{"compound": "Ba2 O6 Pb1 Ti1", "space_group": "Amm2", "system": "(001) in-plane biaxial strain of -0.75%", "method": "DFT (PBE)", "volume [Å^3/atom]": 15}
{"compound": "Nb1 O6 Pb2 Ti1", "space_group": "I4mm", "method": "DFT (PBEsol)", "density [g/cc]": 8.558, "mean distance to the closest neighbouring atom [Å]": 2.122, "length of lattice vector a [Å]": 5.633, "c-axis lattice parameter [Å]": 7.963, "⟨d⟩ from the Nb site to its 6 NNs [Å]": 2.004}
{"compound": "wurtzite InAs", "space_group": "P63mc", "system": "+3% biaxial strain in the (0001) plane, other dimensions held", "method": "DFT (PBE)", "computed E_gap [eV]": 0.0, "measured": "InAs (wurtzite, P63mc): band gap 0.48 eV (nanostructure, 10 K, polarized photocurrent spectroscopy)"}
{"compound": "Ca1 O6 Sr1 Zr2", "space_group": "Cmmm", "method": "DFT (PBEsol)", "GH [GPa]": 93.95, "polycrystalline Young's modulus (Hill) [GPa]": 234.9, "ν_VRH": 0.250, "longitudinal sound velocity vl (polycrystalline) [km/s]": 7.494, "speed of sound (shear waves, polycrystal) [km/s]": 4.326}